Simulation summary

Calculations on TlMnCl3(001) in Pnma (7.2 Å film) with r²SCAN yield a surface energy of 0.16 J/m².

With HSE06, we obtain for the (100) surface of KTlS in P21/m (11.1 Å film) a calculated smallest direct gap of 2.362 eV.

In the lab, YPo (Fm-3m) shows a volume of 30.53 Å³/atom (diffraction). Calculations on YPo in Fm-3m with r²SCAN yield a volume of 31.8 Å³ per atom.

Calculations on a Ge atom occupying an As lattice site (Ge_As) in K2NaInAs2 in C2/c (1 in 8) with GW (G₀W₀@r²SCAN) yield a calculated widest gap near the Fermi level of 0.798 eV and a calculated gap between filled and empty levels of 0.798 eV.

With optB88-vdW, we obtain for Ba2CaF6 in Immm a mean electron effective mass of 0.50 electron masses.

With HSE06, we obtain for FeNb2Te5S in Cm a net magnetic moment of 0.24 μB per atom.

Calculations on an Al atom occupying a Co lattice site (Al_Co) in YCoSn in Pnma (1 in 8) with r²SCAN yield a lattice constant a of 7.132 Å, a lattice constant b of 4.471 Å, a lattice constant c of 7.663 Å, a mean distance from the doped site to its 10 nearest neighbours of 3.046 Å and a change in volume per atom of 1.379 %.

Calculations on a (10-10)-cut slab of Rb2AgRhCl6 (about 12 Å thick (on the ordered crystal's own axes), with K for the outermost Rb) with HISS yield an ionization potential of 6.68 eV.

With WC, we obtain for Al substituting for Ni (site 1 of 2) in Zr2Ni2P3 in P-1 (1 in 8) a density of states within about 0.4 eV of the Fermi level of 0.417 states/eV per atom.

Calculations on a Cr atom occupying an Ag lattice site (Cr_Ag) in α′-Ag3In (1 in 24) with GGA-PBEsol (remark: doubtful) yield a density of states within about 0.4 eV of the Fermi level of 0.339 states/eV per atom and a net spin moment of the cell of 3.505 μB.

Calculations on CaMg14Zr in P4/mmm with r²SCAN-L yield a density of states within about 0.4 eV of the Fermi level of 0.578 states/eV per atom.

Calculations on RuBiSb(110) in P2_1/c (8.7 Å film) with GGA-PBEsol yield a calculated band gap of 0.00 eV.

With GGA-PBEsol, we obtain for Pt2AuZn3 in P4/mmm a formation energy of -0.45 eV per atom.

Calculations on K2MgZrSe3S in Pm with GGA-PBEsol yield a formation energy of -1.37 eV per atom.

Calculations on a sheet of BaBi2O4 in R-3m (2 layers) with HSE06+D3 yield an electron affinity of 1.67 eV.

Calculations on CsLiTlBi in R3m with GGA-PBEsol yield a bulk modulus of 17 GPa.

Calculations on hexagonal W2N3 with SCAN+rVV10 yield a density of states within about 0.4 eV of the Fermi level of 0.350 states/eV per atom.

Calculations on Cd3Zn2S2Te3(11-20) in R3m (8.5 Å film) with GAM (remark: doubtful: it includes the strain energy of another functional's geometry) yield a surface energy of 0.08 J/m².

With LDA, we obtain for V4Rh(010) in C2/m (8.3 Å film) a density of states within about 0.2 eV of the Fermi level of 1.226 states/eV per atom.

With r²SCAN, we obtain for LiAg3Ru2O6 in C2/m a density of states within about 0.4 eV of the Fermi level of 0.222 states/eV per atom, a spin polarisation near the Fermi level of -98.80 % and a largest spin moment on one atom of 1.318 μB.

Calculations on a Co atom occupying a Sn lattice site (Co_Sn) in orthorhombic Cd2SnO4 (1 in 4) with GAM yield a net spin moment of the cell of 0.999 μB and a largest spin moment on one atom of 0.851 μB.

With r²SCAN, we obtain for MgZnPt3Si in R3m a calculated band gap of 0.00 eV.

With HSE06, we obtain for GaAl4N2As3(11-20) in R3m (5.5 Å film) (remark: doubtful: the cells may differ in a second way, such as a distortion that only some of them made, so their differences needn't come from the stated change) an electron affinity of 4.32 eV.

With GGA-PBEsol, we obtain for ZrTiSi(100) in P4/nmm (3.8 Å film) a work function of 3.72 eV.

With GGA-PBEsol, we obtain for the (100) surface of CaCo2BP in I4mm (5.4 Å film) a work function of 4.10 eV.

Calculations on a sheet of Hf2PtSe4Te2 in Cm (2 layers) with TASK yield a calculated band gap of 0.49 eV.

Calculations on a S atom occupying an O lattice site (S_O) (site 1 of 4) in CoP2O7 in C2 (1 in 21) with HSE06 yield a calculated widest gap near the Fermi level of 1.278 eV, a calculated gap between filled and empty levels of 0.180 eV, a net spin moment of the cell of 13 μB and a largest spin moment on one atom of 3.296 μB.

With HSE06, we obtain for a Cu atom occupying a Pd lattice site (Cu_Pd) in CaMg8Pd4 in C2/m (1 in 8) (remark: doubtful: it includes the strain energy of another functional's geometry) a substitution energy of 1.57 eV.

Calculations on a Ga atom occupying an As lattice site (Ga_As) in Ca3AsP2 in P-62m (1 in 6) with SCAN+rVV10 (remark: doubtful: it includes the strain energy of another functional's geometry) yield a substitution energy of 2.11 eV.

With r²SCAN, we obtain for FePt3Ga(001) in C2/c (8.7 Å film) a surface energy of 1.55 J/m².

Calculations on a neutral In vacancy in InGa3As4 in P3m1 (32-atom cell, from the pure elements) with LDA (remark: doubtful) yield a formation energy of 2.33 eV.

As measured, bulk Po (Pm-3m) has a band gap of 0 eV (metallic, no gap). With HSE06, we obtain for Po(110) in Pm-3m (11.7 Å film) a calculated band gap of 0.00 eV.